First-principles data

| Formula | Space group | Functional | Volume [Å³/atom] | measured |
|---|---|---|---|---|
| TiO2 | P42/nmc, #137 | optB88-vdW | 10 | TiO2 (P42/mnm): volume = 10.39 Å³/atom (diffraction) |
| Ba3TiO5 | I4/mcm, #140 | MACE-MPA-0 (machine-learned potential) | 19 | - |